Computed values

With r2SCAN meta-GGA, we obtain for Co3 Mn3 Ni2 (Immm, orthorhombic) (remark: doubtful) an incompressibility of 165 GPa. With r2SCAN meta-GGA, we obtain for Cl6 Li2 Re1 (P-31m, trigonal) (using the Li2ReBr6 cell parameters) a maximum site-projected spin moment of 2.102 μ_B. With r2SCAN+D3(BJ), we obtain for Se2 W1 (P21/m, monoclinic) a formation enthalpy of -0.5 eV atom⁻¹. As measured, Se2 W1 (P63/mmc) has a formation enthalpy of -185.3 kJ/mol, or -0.6402 eV/atom (298 K). Calculations on Ru7Rh2Ni (P3m1) (-4.5% biaxial strain in the (0001) plane) with DFT-LDA yield an electronic DOS in a window of about ±0.2 eV centered on the Fermi energy of 0.985 states/eV per atom. With DFT (PBEsol), we obtain for In1 Nb1 O8 P2 (C2/m, monoclinic) (3 GPa) a n at 193 nm of 1.242 and a k (193 nm) of 1.112. Calculations on In2 O6 Sn1 Sr1 (R-3, rhombohedral) (under biaxial strain of -0.5% in the (0001) plane) with HSE06 hybrid DFT (remark: doubtful) yield a reciprocal of the direction-averaged inverse hole effective mass of 1.792 mₑ. Calculations on ReRu3Co2 (Amm2) with SevenNet-l3i5 (machine-learned potential) yield a formation enthalpy of 0.0 eV atom⁻¹. Calculations on CdBe2ZnS4 (P3m1) with SevenNet-l3i5 (machine-learned potential) yield a formation enthalpy of -0.8 eV atom⁻¹. With r2SCAN meta-GGA, we obtain for Pd5AuAgIn5 (Cm) (-1% biaxial strain in the (100) plane) a longest Pd bond length in the first coordination shell of 2.848 angstrom and a lattice strain Δd/d0 of the (100) planes of 0.827 %. Calculations on Cs1 Li1 Rb1 Sb1 (P21/m, monoclinic) with r2SCAN meta-GGA yield a mean atomic volume of 41 Å³/atom. With r2SCAN meta-GGA, we obtain for Cu1 F6 Li3 (R3, rhombohedral) (remark: doubtful: the cells may be in different spin or electronic states, so their differences needn't come from the stated change) a formation enthalpy of -2.6 eV atom⁻¹. With r2SCAN meta-GGA, we obtain for ordered Mg0.25Zn0.75Se0.5Te0.5 (Cmmm, orthorhombic) an optical reflectivity at a wavelength of 589 nm of 34.22 %, a n at 589 nm of 3.789, a k (589 nm) of 0.329, a n at 193 nm of 1.301 and a k (193 nm) of 2.082. With r2SCAN meta-GGA, we obtain for SrTe3 (P-421m) (at 0.5 GPa) a computed smallest valence-to-conduction band gap at the same k-point of 1.172 eV. Calculations on Ge1 Mg1 Mn1 (I4mm, tetragonal) with PBEsol+SOC yield an electronic DOS in a window of about ±0.2 eV centered on the Fermi energy of 1.020 states/eV per atom, a maximum site-projected spin moment of 2.766 μ_B and a largest magnitude of the atomic orbital moment μL of 0.051 μ_B. In experiments on Ge1 Mg1 Mn1 (P4/nmm), the ordered moment is 2.9 μB (powder, for Mn, 2 K, neutron diffraction). With MACE-MPA-0 (machine-learned potential), we obtain for Al1 C4 Ta3 (C2/m, monoclinic) (remark: without LO-TO splitting) a highest Γ-point phonon frequency of 676 1/cm. With vdW-DF-cx, we obtain for Cu2InGa4 (C2/m) a computed band-gap energy of 0.0 eV. With PBEsol+DMFT, we obtain for Se6 Ti2 W1 (P-6m2, hexagonal) a largest long-lived d-shell local moment in the paramagnetic state of 0.074 μ_B, a maximum equal-time d-shell moment of 1.482 μ_B and a ratio of the quasiparticle effective mass to the band mass of 1.081. Calculations on Ir4Zn3Si (I4/mmm) with r2SCAN meta-GGA yield an electronic DOS in a window of about ±0.2 eV centered on the Fermi energy of 0.222 states/eV per atom, a GH of 110.0 GPa, a Young's modulus E in the Hill approximation of 287.8 GPa, an elastic stiffness coefficient c11 of 411.7 GPa, an elastic stiffness coefficient c12 of 167.5 GPa and an elastic stiffness coefficient c13 of 182.8 GPa. Calculations on Au5Ag4Bi (P3m1) with PET-OMAD-S (machine-learned potential) yield a formation enthalpy of 0.2 eV atom⁻¹. Calculations on In1 O1 S2 Y1 (P4/nmm, tetragonal) with DFT (PBEsol) yield a mean atomic volume of 19 Å³/atom. Calculations on CS2 (Pa-3) (-1.6% biaxial strain in the (001) plane) with HSE06+D3 yield a mean atomic volume of 30 Å³/atom. Calculations on Li2Ni3As (R-3m) with AM05 yield an electronic DOS in a window of about ±0.2 eV centered on the Fermi energy of 0.530 states/eV per atom. Calculations on Ba2 In7 Sn1 (P-4m2, tetragonal) (-1.5% [110] uniaxial strain, lateral dimensions fixed) with BLYP (remark: doubtful) yield an electronic DOS in a window of about ±0.2 eV centered on the Fermi energy of 0.284 states/eV per atom. Calculations on In5SbS4Te5 (P3m1) with r2SCAN+D3(BJ) yield an electronic DOS in a window of about ±0.4 eV centered on the Fermi energy of 0.186 states/eV per atom.